DFT results

Compound & Space group & System & Method & Remark & Result & observed \\
\hline
Sb2SSe2 & Cc & - & r²SCAN & doubtful: it relaxed to a cell whose proportions differ from the given one's by over 8% & E$_f$ -0.2 eV atom⁻¹ & - \\
Bi$_2$FeO$_6$Ru & P4/mmm & at 10 gigapascals & LDA & - & total magnetic moment per atom 0.5 μB per atom & - \\
UPSe & P4/nmm & +1.6% uniaxial strain along [001] & LDA & - & total magnetic moment per atom 0.7 μB per atom & unstrained UPSe (I4/mmm): saturation moment per atom = 0.3433 μB (5 K, spontaneous moment from easy-axis magnetisation) \\
As$_2$Cu$_3$La & P$\bar{3}$m1 & - & r²SCAN & - & E$_f$ -0.6 eV atom⁻¹ & - \\
AlLa$_2$NiO$_6$ & R$\bar{3}$ & - & MACE-MPA-0 (machine-learned potential) & - & incompressibility 146 GPa & - \\
SrHg2Ga2 & P4/nmm & - & PBEsol & - & electronic density of states near the Fermi level (within about 0.2 eV) 0.354 states/eV per atom & - \\
C$_7$H$_3$F$_2$As & P2$_1$/m & - & LDA & doubtful: it includes the strain energy of another functional's geometry & E$_f$ -0.1 eV atom⁻¹ & - \\
AsIn$_6$N$_2$P$_3$ & Cm & - & PET-OMat-S (machine-learned potential) & - & E$_f$ 0.0 eV atom⁻¹ & - \\